Calculated properties

Calculations on a (001)-oriented rock salt scandium nitride surface (4.5 Å thick film) with DFT-PBE yield a calculated lowest direct bandgap of 0.492 eV. As measured, bulk ScN (rock-salt, Fm-3m) has a smallest direct gap of 2.1 eV.

With HSEsol, we obtain for a 2D form of Bi$_{3}$SbTe$_{6}$ in Cm (layer count 2) a calculated lowest direct bandgap of 0.781 eV.

With DFT (LDA), we obtain for a (11$\bar{2}$0)-oriented ilmenite-type lithium metaarsenate surface (7.2 Å thick film) a calculated lowest direct bandgap of 2.744 eV.

Calculations on trirutile magnesium tantalate with PBE0@PBE yield a calculated lowest direct bandgap of 5.501 eV. Measurements on it find a band gap of 4.28 eV (absorption edge in optical transmission).